{"formula": "zinc-blende CoO", "sg": "F-43m", "xc": "r2SCAN+U", "max. atomic moment [μ_B]": 2.44, "volume magnetization μ_0M [T]": 0.00, "energy of the lowest non-ferromagnetic order relative to the ferromagnetic state [meV per magnetic atom]": -90, "experimental value": "CoO (NaCl type): ordered moment = 3.8 μB (for Co, low temperature, type 2 structure, moment 11.5 deg from [001], neutron diffraction)"}
{"formula": "D03 Ti3Nb", "xc": "r2SCAN", "max. atomic moment [μ_B]": 1.13, "volume magnetization μ_0M [T]": 0.00, "abs((N_↑ − N_↓)/(N_↑ + N_↓)) at E_F [%]": 0.00}
{"formula": "Co3 Tl1 Zr3", "sg": "Cmcm", "xc": "r2SCAN", "max. atomic moment [μ_B]": 1.25, "volume magnetization μ_0M [T]": 0.00, "abs((N_↑ − N_↓)/(N_↑ + N_↓)) at E_F [%]": 0.00}
{"formula": "SrMnSb2", "sg": "P4/nmm", "xc": "r2SCAN", "max. atomic moment [μ_B]": 4.16, "volume magnetization μ_0M [T]": 0.00, "abs((N_↑ − N_↓)/(N_↑ + N_↓)) at E_F [%]": 0.00, "energy of the lowest non-ferromagnetic order relative to the ferromagnetic state [meV per magnetic atom]": -313, "experimental value": "SrMnSb2 (orthorhombic Pnma): ordered moment = 3.8 μB (for Mn, neutron diffraction)"}
{"formula": "EuCu3O4", "sg": "Pm-3n", "xc": "r2SCAN+U", "max. atomic moment [μ_B]": 6.20, "volume magnetization μ_0M [T]": 0.51, "abs((N_↑ − N_↓)/(N_↑ + N_↓)) at E_F [%]": 100, "energy of the lowest non-ferromagnetic order relative to the ferromagnetic state [meV per magnetic atom]": -17}
{"formula": "Na1 O12 V4 Zn3", "sg": "R-3", "xc": "r2SCAN+U", "max. atomic moment [μ_B]": 0.80, "volume magnetization μ_0M [T]": 0.18, "energy of the lowest non-ferromagnetic order relative to the ferromagnetic state [meV per magnetic atom]": 7}
{"formula": "NiCoO3", "sg": "R-3", "xc": "r2SCAN", "max. atomic moment [μ_B]": 1.16, "volume magnetization μ_0M [T]": 0.27, "abs((N_↑ − N_↓)/(N_↑ + N_↓)) at E_F [%]": 100, "energy of the lowest non-ferromagnetic order relative to the ferromagnetic state [meV per magnetic atom]": 55}
{"formula": "Mo1 Nb1 O4", "sg": "Cmmm", "xc": "r2SCAN", "max. atomic moment [μ_B]": 1.44, "volume magnetization μ_0M [T]": 0.00, "abs((N_↑ − N_↓)/(N_↑ + N_↓)) at E_F [%]": 0.00, "energy of the lowest non-ferromagnetic order relative to the ferromagnetic state [meV per magnetic atom]": -85}
{"formula": "Al2 B2 Mn3", "sg": "P2/m", "xc": "r2SCAN", "max. atomic moment [μ_B]": 2.81, "volume magnetization μ_0M [T]": 0.00, "abs((N_↑ − N_↓)/(N_↑ + N_↓)) at E_F [%]": 0.00}
{"formula": "As2 Mn1 Se4", "sg": "C2/m", "xc": "r2SCAN+rVV10", "max. atomic moment [μ_B]": 4.33, "volume magnetization μ_0M [T]": 0.00, "energy of the lowest non-ferromagnetic order relative to the ferromagnetic state [meV per magnetic atom]": -16}
{"formula": "Mo1 N2 Ti1", "sg": "P6_3/mmc", "xc": "HSE06", "max. atomic moment [μ_B]": 0.21, "volume magnetization μ_0M [T]": 0.15}
{"formula": "CaCrF5", "sg": "C2/c", "xc": "r2SCAN+U", "max. atomic moment [μ_B]": 2.37, "volume magnetization μ_0M [T]": 0.00, "energy of the lowest non-ferromagnetic order relative to the ferromagnetic state [meV per magnetic atom]": -2}
{"formula": "Cr3 O24 Ta8", "sg": "P2/m", "xc": "r2SCAN+U", "remark": "the magnetic order is undecided", "max. atomic moment [μ_B]": 2.67, "volume magnetization μ_0M [T]": 0.08, "abs((N_↑ − N_↓)/(N_↑ + N_↓)) at E_F [%]": 1, "energy of the lowest non-ferromagnetic order relative to the ferromagnetic state [meV per magnetic atom]": -4}
{"formula": "Ga2 Mn6 Sn4 Th1", "sg": "P6/mmm", "xc": "r2SCAN", "remark": "the magnetic order is undecided", "max. atomic moment [μ_B]": 3.71, "volume magnetization μ_0M [T]": 0.99, "abs((N_↑ − N_↓)/(N_↑ + N_↓)) at E_F [%]": 39, "energy of the lowest non-ferromagnetic order relative to the ferromagnetic state [meV per magnetic atom]": 1}
{"formula": "Ti4GaSn", "sg": "P-6m2", "xc": "r2SCAN+rVV10", "remark": "the magnetic order is undecided", "max. atomic moment [μ_B]": 0.34, "volume magnetization μ_0M [T]": 0.10, "abs((N_↑ − N_↓)/(N_↑ + N_↓)) at E_F [%]": 36}
{"formula": "Sc3MgCd4", "sg": "P4/mmm", "xc": "r2SCAN", "remark": "the magnetic order is undecided", "max. atomic moment [μ_B]": 0.21, "volume magnetization μ_0M [T]": 0.00, "abs((N_↑ − N_↓)/(N_↑ + N_↓)) at E_F [%]": 0.00, "energy of the lowest non-ferromagnetic order relative to the ferromagnetic state [meV per magnetic atom]": -3}
{"formula": "Ag1 Al3 Y2", "sg": "Cm", "xc": "r2SCAN", "max. atomic moment [μ_B]": 0.11, "volume magnetization μ_0M [T]": 0.05, "abs((N_↑ − N_↓)/(N_↑ + N_↓)) at E_F [%]": 26, "energy of the lowest non-ferromagnetic order relative to the ferromagnetic state [meV per magnetic atom]": 7}
{"formula": "Ca1 F6 Ir1", "sg": "R-3", "xc": "r2SCAN", "remark": "the magnetic order is undecided", "max. atomic moment [μ_B]": 0.52, "volume magnetization μ_0M [T]": 0.10, "energy of the lowest non-ferromagnetic order relative to the ferromagnetic state [meV per magnetic atom]": 0.0}
{"formula": "Cu1 Ni3 O6", "sg": "P-1", "xc": "r2SCAN", "remark": "the magnetic order is undecided", "max. atomic moment [μ_B]": 0.79, "volume magnetization μ_0M [T]": 0.11, "abs((N_↑ − N_↓)/(N_↑ + N_↓)) at E_F [%]": 100}
{"formula": "Bi3 Ca5 O1", "sg": "Fmmm", "xc": "HSE06", "remark": "the magnetic order is undecided", "max. atomic moment [μ_B]": 0.12, "volume magnetization μ_0M [T]": 0.02}
{"formula": "F5 K2 Pd1", "sg": "P4/mmm", "xc": "r2SCAN", "max. atomic moment [μ_B]": 0.40, "volume magnetization μ_0M [T]": 0.00, "energy of the lowest non-ferromagnetic order relative to the ferromagnetic state [meV per magnetic atom]": -56}
{"formula": "Cd1 O10 P2 V2", "sg": "Fdd2", "xc": "r2SCAN+U", "remark": "the magnetic order is undecided", "max. atomic moment [μ_B]": 0.74, "volume magnetization μ_0M [T]": 0.14, "energy of the lowest non-ferromagnetic order relative to the ferromagnetic state [meV per magnetic atom]": 0.0}
{"formula": "Co2 La4 Sn5", "sg": "C2/m", "xc": "r2SCAN", "remark": "the magnetic order is undecided", "max. atomic moment [μ_B]": 1.62, "volume magnetization μ_0M [T]": 0.12, "abs((N_↑ − N_↓)/(N_↑ + N_↓)) at E_F [%]": 23, "energy of the lowest non-ferromagnetic order relative to the ferromagnetic state [meV per magnetic atom]": 0.0}
{"formula": "Mn1 Pd4", "sg": "Cmmm", "xc": "r2SCAN", "max. atomic moment [μ_B]": 4.17, "volume magnetization μ_0M [T]": 0.83, "abs((N_↑ − N_↓)/(N_↑ + N_↓)) at E_F [%]": 35, "energy of the lowest non-ferromagnetic order relative to the ferromagnetic state [meV per magnetic atom]": 13}
{"formula": "As1 Cu1 F1 O4 Sr1", "sg": "P2_12_12_1", "xc": "r2SCAN+U", "remark": "the magnetic order is undecided", "max. atomic moment [μ_B]": 0.74, "volume magnetization μ_0M [T]": 0.00, "energy of the lowest non-ferromagnetic order relative to the ferromagnetic state [meV per magnetic atom]": 0.0}
{"formula": "Ge2 Ni1 O6 Zn1", "sg": "R3", "xc": "r2SCAN+U", "max. atomic moment [μ_B]": 1.70, "volume magnetization μ_0M [T]": 0.00, "energy of the lowest non-ferromagnetic order relative to the ferromagnetic state [meV per magnetic atom]": -2}
{"formula": "potassium ozonide (KO3)", "sg": "I4/mcm", "xc": "r2SCAN+U", "max. atomic moment [μ_B]": 0.30, "volume magnetization μ_0M [T]": 0.00, "energy of the lowest non-ferromagnetic order relative to the ferromagnetic state [meV per magnetic atom]": -2}
{"formula": "As1 Fe1 Mn1", "sg": "P-62m", "xc": "r2SCAN", "max. atomic moment [μ_B]": 3.74, "volume magnetization μ_0M [T]": 0.00, "abs((N_↑ − N_↓)/(N_↑ + N_↓)) at E_F [%]": 0.00, "energy of the lowest non-ferromagnetic order relative to the ferromagnetic state [meV per magnetic atom]": -5, "experimental value": "As1 Fe1 Mn1 (Cu2Sb type, P4/nmm): ordered moment = 3.6 μB (for Mn, M(II) site, mainly Mn)"}
{"formula": "As2 Co1 Ni1", "sg": "P-3m1", "xc": "r2SCAN", "remark": "the magnetic order is undecided", "max. atomic moment [μ_B]": 0.38, "volume magnetization μ_0M [T]": 0.00, "abs((N_↑ − N_↓)/(N_↑ + N_↓)) at E_F [%]": 0.00, "energy of the lowest non-ferromagnetic order relative to the ferromagnetic state [meV per magnetic atom]": -4}
{"formula": "Ca1 Cr1 O8 P2", "sg": "C2/m", "xc": "r2SCAN+U", "remark": "the magnetic order is undecided", "max. atomic moment [μ_B]": 1.79, "volume magnetization μ_0M [T]": 0.17, "energy of the lowest non-ferromagnetic order relative to the ferromagnetic state [meV per magnetic atom]": 0.0}
{"formula": "Au1 S4 V2", "sg": "Imm2", "xc": "r2SCAN", "max. atomic moment [μ_B]": 1.03, "volume magnetization μ_0M [T]": 0.00, "energy of the lowest non-ferromagnetic order relative to the ferromagnetic state [meV per magnetic atom]": -50}
{"formula": "TbFe4C", "sg": "P6/mmm", "xc": "r2SCAN", "remark": "4f moments left out", "max. atomic moment [μ_B]": 2.86, "volume magnetization μ_0M [T]": 0.00, "abs((N_↑ − N_↓)/(N_↑ + N_↓)) at E_F [%]": 0.00, "energy of the lowest non-ferromagnetic order relative to the ferromagnetic state [meV per magnetic atom]": -59}